{"formula": "ZnCoTe2", "sg": "R-3m", "xc": "DFT (PBE)", "D(E) averaged from about 0.2 eV below to about 0.2 eV above EF [states/eV per atom]": 0.652, "Fermi-surface average of vF [10⁵ m/s]": 4.296, "VRH shear modulus G [GPa]": 20.55, "polycrystalline Young's modulus (Hill) [GPa]": 55.05, "elastic stiffness c11 [GPa]": 99.89, "elastic stiffness c12 [GPa]": 50.85}
{"formula": "B2 nickel monoaluminide", "measured": "shear modulus = 71.5 GPa (polycrystal, 295 K), Young's modulus = 183.1 GPa (ultrasonic pulse-echo), C11 = 211.5 GPa (single crystal), C12 = 143.2 GPa (single crystal)", "xc": "DFT (PBE)", "D(E) averaged from about 0.2 eV below to about 0.2 eV above EF [states/eV per atom]": 0.428, "Fermi-surface average of vF [10⁵ m/s]": 7.200, "VRH shear modulus G [GPa]": 71.06, "polycrystalline Young's modulus (Hill) [GPa]": 185.8, "elastic stiffness c11 [GPa]": 204.9, "elastic stiffness c12 [GPa]": 138.6}
{"formula": "TiMoC", "sg": "P3m1", "xc": "RPBE", "D(E) averaged from about 0.2 eV below to about 0.2 eV above EF [states/eV per atom]": 0.619, "Fermi-surface average of vF [10⁵ m/s]": 2.038}
{"formula": "Fe2CoNi", "sg": "I-4m2", "xc": "DFT (PBEsol)", "D(E) averaged from about 0.2 eV below to about 0.2 eV above EF [states/eV per atom]": 0.886, "Fermi-surface average of vF [10⁵ m/s]": 2.860, "DOS spin polarization near EF [%]": -45.19, "highest spin magnetic moment among all atomic sites [μ_B]": 2.531}